DFT results

Task: estimate the DFT (PBEsol) result for an arsenic dopant on a phosphorus site (As(P)) (9-fold site) in MgRh6P4 (No. 187) (1 in 12).
Answer: substitutional energy 1.0 eV

Task: estimate the DFT (PBE) result for L12 Ag3Au.
Answer: incompressibility 102 GPa

Task: estimate the DFT (PBEsol) result for SnPb3Se4 (No. 221).
Answer: cell volume per atom 28 Å³/atom

Task: estimate the PET-OMAD-S (machine-learned potential) result for the (11-20) surface of Pb2SSe (R-3m) (6.5 Å film).
Answer: surface energy per unit area 0.6 J m⁻²

Q: What does DFT (LDA) give for neutral interstitial phosphorus (P(i)) in GaBP2 (No. 156) (36-atom cell) (remark: doubtful)?
A: The M_tot per cell is 0.230 μB and the max. atomic spin moment ms is 0.059 μB.

Q: What does DFT (r2SCAN) give for a (001)-oriented rock-salt SnSe surface (6.0 Å film)?
A: The ionization potential (IP) is 4.4 eV.
When SnSe (orthorhombic (GeS-type, Pnma)) is measured, the ionisation energy is 4.92 eV ((100) face, XPS secondary cut-off).

Task: estimate the DFT (r2SCAN) result for Mg substituting for Ag in Li2AgSn (F-43m) (1 in 8).
Answer: density of states within about 0.4 eV of the Fermi energy 0.243 states/eV per atom

Task: estimate the HSE06@PBE result for a (110)-oriented zinc-blende InP surface (4.2 Å film).
Answer: calculated band gap 2.4 eV
Measurements on bulk InP (zincblende, F-43m) find a band gap of 1.29 eV (300 K).

Q: What does DFT (r2SCAN) give for a (11-20)-oriented HfSiC2 surface (No. 160) (9.9 Å film)?
A: The CBM depth below vacuum is 2.8 eV.

Q: What does rigid-ion Morse (force field) give for a (100)-oriented ordered Sn0.5Si0.5O2 surface (No. 113) (4.5 Å film)?
A: The surface energy per unit area is 1.3 J m⁻².

Q: What does optB86b-vdW give for a neutral vacancy on the phosphorus sublattice (V(P)) (site 2 of 3) in ordered InP0.6As0.4 (No. 8) (30-atom cell) (remark: doubtful)?
A: The M_tot per cell is 0.301 μB and the max. atomic spin moment ms is 0.024 μB.

Q: What does HSE06@PBE give for Ba2SrSn3O9 (P-3m1)?
A: The calculated band gap is 2.3 eV.

Q: What does DFT (PBEsol) give for the (100) surface of RhAuPb4 (I422) (10.7 Å film)?
A: The calculated band gap is 0.0 eV.

Q: What does DFT (PBE) give for a neutral vacancy on the silicon sublattice (V(Si)) in SiO2 (No. 140) (24-atom cell, Si-rich) (remark: doubtful: it includes the strain energy of another functional's geometry)?
A: The defect formation energy is 12.3 eV.

Task: estimate the DFT (PBEsol) result for a (11-20)-oriented ordered Ga0.5Al0.5N surface (No. 156) (4.7 Å film).
Answer: ionization potential (IP) 5.5 eV

Task: estimate the DFT (PBEsol) result for a (010)-oriented ordered Hf0.5Zr0.5H2 surface (No. 12) (5.3 Å film).
Answer: work function φ 2.2 eV

Q: What does DFT (PBE) give for Zr substituting for Ti in brookite TiO2 (Pbca) (1 in 16)?
A: The substitutional energy is -0.8 eV.

Q: What does AM05 give for a neutral vacancy on the oxygen sublattice (V(O)) (site 4 of 6) in TiSiO4 (No. 3) (36-atom cell)?
A: The calculated widest gap in the density of states around EF is 3.146 eV and the calculated highest occupied to lowest unoccupied eigenvalue gap is 3.146 eV.

Task: estimate the optB86b-vdW result for an arsenic dopant on a selenium site (As(Se)) (3-fold site) in GeSb2Se2Te2 (No. 160) (25% As).
Answer: calculated highest occupied to lowest unoccupied eigenvalue gap 0.000 eV

Q: What does DFT (r2SCAN) give for a neutral Y interstitial in YLuCl6 (P-6) (24-atom cell)?
A: The maximum atomic displacement in the host lattice is 0.228 Å.

Q: What does DFT (PBEsol) give for Ag10P2S8I3Cl (No. 8)?
A: The E_f is -0.2 eV per atom.

Task: estimate the DFT (PBE) result for the (110) surface of Fe2RuPb (Fm-3m) (8.7 Å film).
Answer: calculated band gap 0.0 eV

Q: What does PET-OMat-S (machine-learned potential) give for a neutral copper interstitial defect (Cu(i)) in diamond cubic Si (32-atom cell, from the pure elements)?
A: The defect formation energy is 1.6 eV.

Task: estimate the DFT (PBE) result for a (111)-oriented vacancy-ordered double perovskite Cs2SnCl6 surface (6.2 Å film).
Answer: ionization potential (IP) 6.8 eV

Task: estimate the DFT (PBE) result for A15 Ta3Sn.
Answer: calculated band gap 0.0 eV
In the lab, it shows a band gap of 0 eV (A15, a metal, no gap).

Q: What does DFT (PBE) give for a neutral vacancy on the tellurium sublattice (V(Te)) (site 3 of 5) in a sheet of Bi2Sb2SeTe5 (20-atom cell) (remark: doubtful)?
A: The work function φ is 4.5 eV.

Q: What does RPBE give for SnGe3SSe3 (No. 160)?
A: The calculated widest gap in the density of states around EF is 0.248 eV and the calculated highest occupied to lowest unoccupied eigenvalue gap is 0.248 eV.

Q: What does AM05 give for α-Ga2O3 (R-3c)?
A: The calculated widest gap in the density of states around EF is 2.260 eV and the calculated highest occupied to lowest unoccupied eigenvalue gap is 2.260 eV.
Experimentally, it has a band gap of 5.1 eV (α, corundum).

Task: estimate the DFT (PBEsol) result for a neutral vacancy on the lithium sublattice (v(Li)) (site 2 of 2) in Li3Co2VO6 (No. 12) (24-atom cell).
Answer: M_tot per cell 3 μB and max. atomic spin moment ms 1.259 μB

Task: estimate the vdW-DF2 result for CaCdS2O8 (No. 38).
Answer: calculated minimum direct energy gap 4.091 eV

Task: estimate the r²SCAN+D3(BJ) result for an isolated sheet of Mo2ReS3Se3 (No. 8) (2 layers) (remark: doubtful).
Answer: work function φ 4.2 eV

Q: What does DFT (PBE) give for PtCu (No. 187) (remark: doubtful)?
A: The density of states within about 0.2 eV of the Fermi energy is 0.441 states/eV per atom.